Computed values

Within TPSS, WReS3Se (space group No. 156) is found to have a calculated bandgap energy of 0.0 eV.
W2Se3Te (space group Imm2) was studied in DFT (PBE), where its calculated bandgap energy equals 0.8 eV.
B3 MgO was studied in PBE0@PBE, where its calculated bandgap energy equals 6.1 eV. Experimentally, MgO (phase not stated) has a band gap of 7.8 eV (bulk value, approximate).
A two-dimensional crystal of MoNbO4 (isotropic in-plane strain of +1.2%) was studied in DFT (PBE), where its calculated bandgap energy equals 0.0 eV.
Within HSE06@PBE, ordered Ge2.5Si0.5N4 (space group No. 82) is found to have a calculated bandgap energy of 3.8 eV.
RuWO5 (space group Amm2) (+2.25% shear strain between [010] and [001]) was studied in AM05, where its calculated bandgap energy equals 0.0 eV.
ZnSiN2 (space group P3m1) was studied in DFT-LDA, where its calculated bandgap energy equals 1.2 eV.
Within DFT (PBE), B2NP (space group No. 160) (+1.6% uniaxial deformation along [0001]) (remark: doubtful: so small a gap may close between the k-points) is found to have a calculated bandgap energy of 0.1 eV.
Within DFT-LDA, a two-dimensional crystal of MoS2 (εyy = +1.6%, other strain components zero, y in-plane and ⊥ shortest lattice vector) is found to have a calculated bandgap energy of 1.7 eV.
AlY3N4 (space group No. 6) was studied in HSE03, where its calculated bandgap energy equals 2.6 eV.
Ti2CaBaO6 (space group No. 123) (-0.8% uniaxial deformation along [110]) was studied in DFT (PBE), where its calculated bandgap energy equals 1.8 eV.
AlBaBO3F2 (space group No. 190) was studied in PBEsol0, where its calculated bandgap energy equals 9.0 eV. When it is measured, the optical gap is 7.52 eV (UV absorption edge).
Within DFT (PBE), tetragonal TiPbO3 (biaxial ε∥ = +1.6%, (110) plane) is found to have a calculated bandgap energy of 1.7 eV.
Within SCAN, Sn2CuAg5 (space group No. 25) is found to have a calculated bandgap energy of 0.0 eV.
Within PBE+D3(BJ), Se (space group No. 152) (biaxial ε∥ = +4.5%, (0001) plane) is found to have a calculated bandgap energy of 0.8 eV. In the lab, unstrained Se (P3121) shows a band gap of 1.75 eV (300 K).
Within DFT (PBEsol), double perovskite AgK2SbCl6 (at 4 GPa) is found to have a calculated bandgap energy of 0.8 eV.